{"formula": "monoclinic Sn5S6Se4", "sg": "C2/m, no. 12", "case": "isolated sheet, 2-layer stack", "expt.": "bulk SnS1.2Se0.8 (alloy, P-3m1): band gap = 1.71 eV (300 K, piezoreflectance)", "xc": "HSE06+D3", "calculated direct band gap [eV]": 1.856}
{"formula": "orthorhombic Ga5P3As2(100)", "sg": "Imm2, no. 44", "case": "slab thickness = 7.8 Å", "expt.": "GaP0.6As0.4 (alloy, F-43m): smallest direct gap = 2.16 eV (polycrystal, 1e+17 carriers per cm³, 300 K, electroreflectance)", "xc": "DFT-HSE06", "calculated direct band gap [eV]": 1.843}
{"formula": "MgCd2STe2", "sg": "P3m1", "case": "(11-20) surface, 11.0 Å film", "xc": "DFT (LDA)", "calculated direct band gap [eV]": 1.521}
{"formula": "monoclinic Ga2AlNAs2", "sg": "Cm, no. 8", "xc": "DFT-HSE06", "remark": "doubtful", "calculated direct band gap [eV]": 0.334}
{"formula": "AgAt", "sg": "F-43m", "case": "(110) surface, 9.4 Å film", "xc": "WC", "calculated direct band gap [eV]": 1.250}
{"formula": "CdZnS2", "sg": "I-42d", "case": "(110) surface, 4.0 Å film", "xc": "DFT-HSE06", "calculated direct band gap [eV]": 3.463}
{"formula": "tetragonal AgTlI2(101)", "sg": "I4/mcm, no. 140", "case": "slab thickness = 11.1 Å", "xc": "sX-LDA", "calculated direct band gap [eV]": 2.612}
{"formula": "monoclinic trihafnium tetranitride (Hf3N4)", "sg": "C2/m, no. 12", "expt.": "Hf3N4 (I-43d): band gap = 2.05 eV (soft X-ray absorption and emission spectroscopy)", "xc": "HSEsol", "calculated direct band gap [eV]": 1.899}
{"formula": "rhombohedral lead hafnium oxide (PbHfO3)", "sg": "R-3, no. 148", "case": "(11-20)-oriented surface, slab thickness = 5.6 Å", "expt.": "bulk PbHfO3 (perovskite, Pbam): band gap = 3.4 eV (optical measurement)", "xc": "rev-vdW-DF2", "calculated direct band gap [eV]": 3.027}
{"formula": "Ba4PI5", "sg": "C2/m", "xc": "DFT-PBEsol", "calculated direct band gap [eV]": 1.623}
{"formula": "monoclinic Cu2HgSiSSe3(010)", "sg": "Cm, no. 8", "case": "slab thickness = 12.0 Å", "xc": "DFT-r2SCAN", "calculated direct band gap [eV]": 0.767}
{"formula": "Mg2SeTe", "sg": "R-3m", "case": "(11-20) surface, 12.1 Å film", "xc": "HISS", "calculated direct band gap [eV]": 1.934}
{"formula": "rhombohedral HfZr2S3Se3", "sg": "R3, no. 146", "case": "isolated sheet, 2-layer stack", "xc": "r2SCAN+rVV10", "calculated direct band gap [eV]": 1.608}
{"formula": "triclinic Ba2Se3(010)", "sg": "P-1, no. 2", "case": "slab thickness = 19.6 Å", "xc": "DFT-PBEsol", "calculated direct band gap [eV]": 1.571}
{"formula": "rhombohedral GaAl4N2As3(11-20)", "sg": "R3m, no. 160", "case": "slab thickness = 7.3 Å", "xc": "DFT-HSE06", "remark": "doubtful: the cells may differ in a second way, such as a distortion that only some of them made, so their differences needn't come from the stated change", "calculated direct band gap [eV]": 2.194}
{"formula": "CdAt2", "sg": "R-3m", "xc": "HSE06+D3", "calculated direct band gap [eV]": 2.377}